Calculated properties

When lautite (CuAsS) (Pnma) is calculated with r2SCAN+rVV10, the average volume per atom is 19.0 Å³ per atom. Experimentally, it has a volume of 19.37 Å³/atom (diffraction).
When Zn4BeS5 (I-4) is calculated with DFT (r2SCAN), the average volume per atom is 18.4 Å³ per atom.
We ran r2SCAN+U on Li9Mn10O20 (P-1) and found that its average volume per atom is 9.5 Å³ per atom.
When LaRu2Ge2 (I4/mmm) is calculated with DFT (r2SCAN), the average volume per atom is 18.8 Å³ per atom.
We ran hybrid DFT (HSE06) on Zn2As2O7 (C2/c) and found that its average volume per atom is 12.4 Å³ per atom. Experiment gives it a volume of 12.13 Å³/atom (240 K, diffraction).
When HgCd3Se4 (P-43m) is calculated with r2SCAN+rVV10, the average volume per atom is 28.6 Å³ per atom.
When Fe7Sb10O18Br8 (P-1) is calculated with r2SCAN+U+rVV10, the average volume per atom is 18.8 Å³ per atom. Experimentally, it has a volume of 18.91 Å³/atom (293 K, diffraction).
When Cs3Sb2Br9 (P-3m1) is calculated with r2SCAN+rVV10, the average volume per atom is 36.6 Å³ per atom. Experiment gives it a volume of 37.80 Å³/atom (diffraction).
When Pb4Se3S (P4/mmm) is calculated with r2SCAN+rVV10, the average volume per atom is 28.3 Å³ per atom.
When Mn2AlGe (I4mm) is calculated with DFT (r2SCAN), the average volume per atom is 15.5 Å³ per atom.
We ran DFT (r2SCAN) on V5GaC2 (Amm2) (ISPIN = 1) and found that its average volume per atom is 11.7 Å³ per atom.
We ran DFT (r2SCAN) on Sc2CoZn (P4/mmm) and found that its average volume per atom is 17.1 Å³ per atom.
We ran r2SCAN+rVV10 on AuInI4 (I-4) and found that its average volume per atom is 38.9 Å³ per atom.
When SrCo4As12 (Im-3) is calculated with revTPSS, the average volume per atom is 16.6 Å³ per atom.
We ran r2SCAN+rVV10 on Zn3BeTe4 (P-43m) and found that its average volume per atom is 26.6 Å³ per atom.
We ran DFT (r2SCAN) on LiYS2 (R-3m) and found that its average volume per atom is 20.4 Å³ per atom.